Within DFT-PBEsol, CoMnEuAs2 in I-4m2, No. 119 (under uniaxial strain of -1.2% in the [110] direction) is found to have a largest spin moment on one atom of 6.669 μB, an energy relative to the unstrained cell of 1.339 meV/atom and a uniaxial stress, positive in tension of -2.115 GPa.
Within GW (G₀W₀@PBEsol), hexagonal diamond (carbon) is found to have a computed smallest direct gap of 6.643 eV. In the lab, C (diamond, Fd-3m) shows a smallest direct gap of 7.3 eV.
Within revTPSS, a 2D sheet of ordered W0.5Mo0.5O3 (biaxial strain ε∥ = +1.5%) is found to have a computed band gap of 1.50 eV.
Cu2CaSi2 in I4/mmm, No. 139 (under 6 GPa) was studied in DFT-PBEsol, where its volume equals 15.0 Å³/atom. As measured, Cu2CaSi2 (I4/mmm) at ambient pressure has a volume of 16.32 Å³/atom (diffraction).
Within PBE+U, NbV3Cu2O8 in R-3m, No. 166 is found to have a net moment of 0.00 μB/atom.
2H-tungsten diselenide was studied in optB86b-vdW, where its lowest optical phonon at the zone centre (negative if imaginary) equals 22.02 cm⁻¹.
Within PET-MAD-S 1.6 (machine-learned potential), InPb2 in I4/mmm, No. 139 is found to have an elastic constant C11 of 33.56 GPa, an elastic constant C12 of 44.42 GPa, an elastic constant C13 of 36.66 GPa, an elastic constant C33 of 60.92 GPa and an elastic constant C44 of 8.93 GPa.
ordered Ta0.25Nb0.75P in P1, No. 1 (38% unlike-species pairs, P1 ordering) was studied in DFT-PBE, where its volume equals 15.9 Å³/atom.